{"formula": "rutile SnO2", "sg": "P42/mnm", "case": "+1.5% biaxial strain in the (001) plane, other dimensions held", "measured": "unstrained SnO2 (P42/mnm): electron mass 0.3 m_e (density-of-states)", "xc": "LDA (VWN)", "electron effective mass [m_e]": 0.16}
{"formula": "CuAu-ordered Ga2PAs", "case": "+1.5% biaxial strain in the (001) plane", "xc": "PBEsol", "lattice constant a [Å]": 3.982, "lattice constant c [Å]": 5.469, "density [g/cm³]": 4.699, "mean distance to the nearest neighbour [Å]": 2.401, "shortest distance from Ga to its first shell of neighbours [Å]": 2.387, "longest distance from Ga to its first shell of neighbours [Å]": 2.444}
{"formula": "HfZrCN", "sg": "P3m1", "xc": "LDA", "volume [Å³/atom]": 11.8}
{"formula": "Ag2Ga3", "sg": "P-3m1", "xc": "PBEsol", "lowest optical phonon at the zone centre (negative if imaginary) [cm⁻¹]": 53.10}
{"formula": "rock-salt hafnium mononitride", "xc": "r2SCAN", "remark": "without LO-TO splitting", "highest zone-center phonon [cm-1]": 493}
{"formula": "Co2ZrSi2", "sg": "I4/mmm", "case": "at 5 GPa", "xc": "PET-OMAD-S (machine-learned potential)", "volume [Å³/atom]": 12.8}
{"formula": "HfZrCAs", "sg": "P3m1", "xc": "SevenNet-l3i5 (machine-learned potential)", "remark": "doubtful: it relaxed to a cell whose proportions differ from the given one's by over 8%; without LO-TO splitting", "highest zone-center phonon [cm-1]": 579}
{"formula": "lanthanum yttrium oxide", "sg": "P-6m2", "xc": "PBEsol", "volume [Å³/atom]": 20.3}
{"formula": "CaCd2P2", "sg": "P-3m1", "measured": "volume 22.28 Å³/atom (diffraction)", "xc": "PET-OMAD-S (machine-learned potential)", "volume [Å³/atom]": 21.6}
{"formula": "PtCu3", "sg": "Pm-3m", "case": "-0.75% biaxial strain in the (111) plane", "xc": "r2SCAN", "lowest optical phonon at the zone centre (negative if imaginary) [cm⁻¹]": 139.6}
{"formula": "TaGa3", "sg": "I4/mmm", "case": "+1.2% biaxial strain in the (001) plane", "xc": "PBEsol", "remark": "doubtful", "mean Fermi velocity [10⁵ m/s]": 3.645, "Drude plasma energy (mean over directions) [eV]": 2.733, "Drude plasma energy (in the basal plane) [eV]": 2.792, "Drude plasma energy (along c) [eV]": 2.610, "resistivity times mean free path, ρλ (mean over directions) [10⁻¹⁶ Ω m²]": 33.40, "resistivity times mean free path, ρλ (in the basal plane) [10⁻¹⁶ Ω m²]": 34.76}
{"formula": "CdHgS2", "sg": "P-4m2", "xc": "r2SCAN", "remark": "doubtful: it includes the strain energy of another functional's geometry", "formation energy [eV/atom]": -0.49}
{"formula": "L12 TaIr3", "sg": "Pm-3m", "xc": "LDA+SOC", "density of states within about 0.2 eV of the Fermi level [states/eV per atom]": 0.390, "mean Fermi velocity [10⁵ m/s]": 5.776}
{"formula": "Nb2Si2CN", "sg": "P4mm", "xc": "r2SCAN", "volume [Å³/atom]": 11.5}
{"formula": "fcc Ca", "sg": "Fm-3m", "case": "at 2 GPa", "xc": "r2SCAN", "density of states within about 0.2 eV of the Fermi level [states/eV per atom]": 1.132, "mean Fermi velocity [10⁵ m/s]": 3.981, "Drude plasma energy (mean over directions) [eV]": 4.351, "resistivity times mean free path, ρλ (mean over directions) [10⁻¹⁶ Ω m²]": 12.75}
{"formula": "Hf2ZrCN2", "sg": "P-3m1", "xc": "PBEsol", "density of states within about 0.2 eV of the Fermi level [states/eV per atom]": 0.275, "shear modulus (Hill average) [GPa]": 180.6, "Young's modulus (Hill average) [GPa]": 442.2, "elastic constant C11 [GPa]": 501.9, "elastic constant C12 [GPa]": 136.1, "elastic constant C13 [GPa]": 165.9}
{"formula": "rutile germanium oxide", "case": "+1% biaxial strain in the (001) plane", "measured": "unstrained GeO2 (P42/mnm): volume 9.20 Å³/atom (diffraction)", "xc": "PBEsol", "volume [Å³/atom]": 9.6}
{"formula": "wurtzite AlN", "sg": "P63mc", "case": "+1.2% biaxial strain in the (0001) plane", "xc": "WC", "energy relative to the unstrained cell [meV/atom]": 4.131, "mean in-plane stress, positive in tension [GPa]": 5.131}
{"formula": "AlIn3", "sg": "Pm-3m", "xc": "PET-OMAD-S (machine-learned potential)", "formation energy [eV/atom]": 0.11}
{"formula": "Ti2CN", "sg": "P4/mmm", "xc": "PBE", "density of states within about 0.2 eV of the Fermi level [states/eV per atom]": 0.308, "mean Fermi velocity [10⁵ m/s]": 6.090}
{"formula": "GaAl2P3", "sg": "I-4m2", "case": "on the lattice of GaAl2As3", "xc": "GLLB-SC", "calculated band gap [eV]": 2.78}
{"formula": "VWSi", "sg": "F-43m", "xc": "PBE+rVV10L", "formation energy [eV/atom]": 0.57}
{"formula": "Si2GeSn", "sg": "P-4m2", "case": "-1% biaxial strain in the (001) plane", "xc": "GFN1-xTB (tight binding)", "energy relative to the unstrained cell [meV/atom]": 1.490, "mean in-plane stress, positive in tension [GPa]": -0.966}
{"formula": "CaBe2Sb2", "sg": "P-3m1", "xc": "PBEsol", "calculated smallest direct gap [eV]": 0.982}
{"formula": "lonsdaleite silicon", "case": "+0.75% shear strain between [1-100] and [11-20]", "measured": "unstrained Si (4-layer polytype, P63/mmc): highest zone-centre phonon 516 cm⁻¹ (powder, Raman at room temperature)", "xc": "RPBE", "remark": "without LO-TO splitting", "highest zone-center phonon [cm-1]": 495}
{"formula": "L12 ScPd3", "measured": "volume 15.50 Å³/atom (diffraction)", "xc": "PBEsol", "volume [Å³/atom]": 15.3}
{"formula": "C40 vanadium disilicide", "xc": "LDA", "density of states within about 0.2 eV of the Fermi level [states/eV per atom]": 0.574}
{"formula": "δ-titanium mononitride", "measured": "formation enthalpy -338 kJ/mol (rock-salt (B1), 293 K)", "xc": "PBEsol", "formation energy [eV/atom]": -1.93}
{"formula": "cubic diamond (carbon)", "measured": "volume 5.67 Å³/atom (diffraction)", "xc": "LCBOP (force field)", "volume [Å³/atom]": 5.7}
{"formula": "HInO2", "sg": "Pmn21", "measured": "volume 9.80 Å³/atom (diffraction)", "xc": "PBEsol", "volume [Å³/atom]": 9.8}
{"formula": "BAl2As3", "sg": "I-4m2", "xc": "PBE+D3(BJ)", "volume [Å³/atom]": 19.6}
{"formula": "alpha-quartz silicon dioxide", "sg": "P3121", "xc": "PBEsol", "lowest optical phonon at the zone centre (negative if imaginary) [cm⁻¹]": 121.5}